r2SCAN predicts that the niobium nickel phosphide NbNiP2 in Pnma, No. 62 (axes b < a < c) has a cell parameter a of 5.391 Å, a b of 3.340 Å and a unit cell dimension c of 12.187 Å. As measured, it has a = 5.415, b = 3.348, c = 12.162 Å (diffraction, on the paper's own axes).
PBEsol predicts that La-doped wurtzite AlN with La on 8.33% of cation sites ((0001) film at +2% biaxial strain, one quasi-random Al44La4N48 cell) (remark: not checked against measurements) has an a-axis lattice constant of 3.250 Å and a c-axis length of 5.004 Å.
LDA gives anatase-phase TiO2 in which germanium replaces 7 of the titanium atoms in 8 formula units (one quasi-random cell, stress-free, space group P-42m, the ideal anatase cell's axes a ≤ b) (remark: not checked against measurements) an a-axis lattice constant of 3.686 Å, a b of 3.686 Å, a cell length c of 9.149 Å and a formula unit volume V_fu of 31.08 Å3.
r2SCAN predicts that Li2AuSn2 in I41/amd has a cell parameter a of 4.581 Å and a unit cell dimension c of 19.763 Å.
r2SCAN predicts that the iridium silicide IrSi in Pnma, No. 62 has a cell parameter a of 5.548 Å, a b of 3.262 Å and a unit cell dimension c of 6.273 Å. Experiment gives IrSi (Pnma) a = 5.558, b = 3.211, c = 6.273 Å (diffraction, on the paper's own axes).
r2SCAN predicts that D022 Al3Nb (D022 structure) has a cell parameter a of 3.8345 Å and a unit cell dimension c of 8.5786 Å. Measurements on it find a = 3.845, c = 8.601 Å (diffraction).
RPBE gives delta-AuSn in P63/mmc, No. 194 a cell parameter a of 4.4598 Å and a unit cell dimension c of 5.7232 Å. In the lab, it shows a = 4.323, c = 5.523 Å (NiAs (B8) type, powder, X-ray diffraction).
r2SCAN gives the zirconium palladium phosphide Zr5Pd9P7 in Amm2, No. 38 (axes a < c < b) a cell parameter a of 3.827 Å, a b of 26.482 Å and a unit cell dimension c of 6.522 Å. Measurements on it find a = 3.815, b = 26.319, c = 6.511 Å (diffraction, on the paper's own axes).